DFT results

Compound & Space group & System & Functional & Remark & Volume [Å³ per atom] & observed \\
\hline
Sn2Ge3S2Se3 & R3m & at 1 GPa & r²SCAN & - & 23.7 & - \\
Ti2HfNbC4 & P4mm & - & r²SCAN & - & 11.1 & - \\
Cu3O & P6_322 & - & GGA-PBEsol & - & 11.0 & - \\
CuSnBi & F-43m & at 4.5 GPa & PBEsol+D3(BJ) & - & 21.6 & - \\
KTlInBr3 & Imm2 & - & LDA & - & 33.0 & - \\
TiN & P6_3/mmc & started as P63/mmc & r²SCAN & - & 11.1 & TiN (Fm-3m): volume 9.49 Å³/atom (diffraction) \\
Al6PAs5 & C222 & -0.75% biaxial strain in the (001) plane & GGA-PBEsol & - & 22.3 & - \\
Ta3W2Ti & Cmm2 & - & GGA-PBEsol & - & 16.7 & - \\
Li2ReBr4Cl2 & P-1 & - & BEEF-vdW & not the ground state & 26.6 & - \\
Cd2HgZnS4 & R3m & +1% uniaxial strain along [1-100] & PET-OMat-S (machine-learned potential) & - & 24.9 & - \\
TiGaB & P-6m2 & - & OFR2 & - & 12.1 & - \\
ZrMnCoSi & F-43m & - & r²SCAN & - & 13.0 & - \\
Ca6HfSe2S6 & Fm-3m & - & TPSS & - & 25.1 & - \\
Be4ZrTi & Immm & -1% biaxial strain in the (001) plane & GGA-PBEsol & - & 12.1 & - \\
In4Al2PAs5 & P3m1 & - & r²SCAN & - & 26.1 & - \\
GaBNP & P3m1 & -1.2% biaxial strain in the (0001) plane & GGA-PBEsol & - & 11.5 & - \\
MoAl5 & P6_322 & - & r²SCAN & - & 15.1 & volume 15.43 Å³/atom (diffraction) \\
FrCs2I3Br6 & C2/m & - & r²SCAN & - & 41.2 & - \\
TiNbNi2Zn2 & P-3m1 & at 10 GPa & r2SCAN+SOC & - & 12.7 & - \\
Li3NbO4 & I4/mmm & -0.75% biaxial strain in the (110) plane & GGA-PBEsol & - & 8.8 & unstrained Li3NbO4 (C2/m): volume 9.48 Å³/atom (300 K, diffraction) \\
YScCu2O2Se2 & P4mm & - & r²SCAN & - & 15.6 & - \\
TiRh2Sn & I4/mmm & - & PET-MAD-S 1.6 (machine-learned potential) & - & 15.6 & - \\
MnP-type ZrTe & Pnma & - & r²SCAN & - & 24.8 & volume 24.20 Å³/atom (293 K, diffraction) \\
Pt4Al3GaGe4 & P-43m & - & r2SCAN+SOC & - & 17.4 & - \\
AgInGa4Te4Se4 & P-42m & - & r²SCAN & - & 28.9 & - \\
Rb2PtSe2 & Immm & - & r²SCAN & - & 29.5 & - \\
pyrochlore Lu2Hf2O7 & - & - & MACE-MPA-0 (machine-learned potential) & - & 12.7 & - \\
LiHf2N3 & P-3m1 & - & PET-OMAD-S (machine-learned potential) & - & 11.3 & - \\
B3 CaO & - & - & OFR2 & - & 17.5 & CaO (Fm-3m): volume 13.91 Å³/atom (diffraction) \\
CaMnCl6 & C2 & - & rVV10 & - & 25.6 & - \\
HfZr4Se10 & P-3m1 & - & r2SCAN+rVV10 & - & 25.5 & - \\
Ba2BeAs2 & Cmc2_1 & - & vdW-DF3-opt1 & - & 29.8 & - \\